Computed values

With GGA-PBEsol, we obtain for body-centered cubic Li (pressure: 1 GPa) a cell parameter a of 3.352 angstrom, a mass density of 0.612 g cm⁻³, an average nearest-neighbour interatomic distance of 2.903 angstrom, a minimum first-shell coordination distance d_min of Li of 2.903 angstrom, a longest Li–X distance (X = first-shell neighbor) of 2.903 angstrom and a relative change in volume ΔV/V0 of -6.383 %. Experimentally, Li (Im-3m) at ambient pressure has a = 3.491 Å. Experimentally, Li (bcc, Im-3m) at ambient pressure has a density of 0.53 g/cm³ (293 K). With LDA (VWN), we obtain for CsCl-type AlRh a N(E) within ~0.4 eV of EF of 0.287 states/eV per atom. Calculations on NbZr2CN2 in P3m1 with r²SCAN yield a formation energy from the elements of -1.49 eV/atom. Calculations on GaSc2N3 in Immm with GGA-PBEsol yield a minimum optical phonon frequency ω_min at the Γ point (imaginary modes negative) of 93.79 cm-1. Calculations on cubic GaN with PBEsol on HSE06 bands with spin–orbit coupling yield an isotropically averaged electron mobility μe at 300 K of 1850 cm² V⁻¹ s⁻¹ and a hole mobility at 300 K averaged over x, y and z of 87.19 cm² V⁻¹ s⁻¹. In the lab, GaN (F-43m) shows an electron mobility of 760 cm²/(V s) (β, 300 K, Hall mobility, relatively pure samples) and a hole mobility of 350 cm²/(V s) (zincblende). With GGA-PBEsol, we obtain for chalcopyrite GaAgTe2 an isotropic shear modulus μ (Hill approximation) of 18.12 GPa, an E_VRH of 48.41 GPa, a C11 of 65.70 GPa, a C12 of 41.68 GPa, a C13 of 41.49 GPa and a C33 of 61.97 GPa. Calculations on fcc Ca in Fm-3m (at 3 GPa) with GGA-PBEsol yield a VRH Poisson's ratio of 0.358, a vL (polycrystal) of 4.441 km s⁻¹, a S-wave velocity of the polycrystalline material of 2.089 km s⁻¹ and a θD from the mean sound velocity of 213.3 K. Experimentally, Ca (Fm-3m) at ambient pressure has a Poisson's ratio of 0.3 (polycrystal, 298 K) and a transverse speed of sound of 2.49 km/s. Experimentally, Ca (fcc, Fm-3m) at ambient pressure has a Debye temperature of 230 K (298 K, calorimetric). Experimentally, Ca (α (Cu type, fcc), Fm-3m) at ambient pressure has a longitudinal speed of sound of 4180 m/s. Calculations on VWSi4 in P4/mmm with GGA-PBE yield a formation energy from the elements of -0.38 eV/atom.